Computed values

crystal & symmetry & system & lab value & method & result \\
\hline
Cd2Zn2S3Se & R3m, #160 & Hg-on-Cd substitution (site 1 of 4), 1/12 substitution & - & r2SCAN-L & calculated largest energy gap near the Fermi level 0.719 eV; calculated energy separation between the highest filled and lowest empty states 0.719 eV \\
Zr2TiSe6 & P-3m1 & - & - & B3LYP & calculated largest energy gap near the Fermi level 1.001 eV; calculated energy separation between the highest filled and lowest empty states 1.001 eV \\
GeBi2Te4 & R-3m, #166 & - & band gap 0.2 eV & r2SCANh & calculated largest energy gap near the Fermi level 1.128 eV; calculated energy separation between the highest filled and lowest empty states 1.128 eV \\
RaPdO2 & Cmcm & P substituting for O, 1 in 16 & - & HSE06 & calculated largest energy gap near the Fermi level 1.109 eV; calculated energy separation between the highest filled and lowest empty states 1.109 eV; net μ_spin per cell 1 μB; maximum atom-resolved spin moment 0.393 μB \\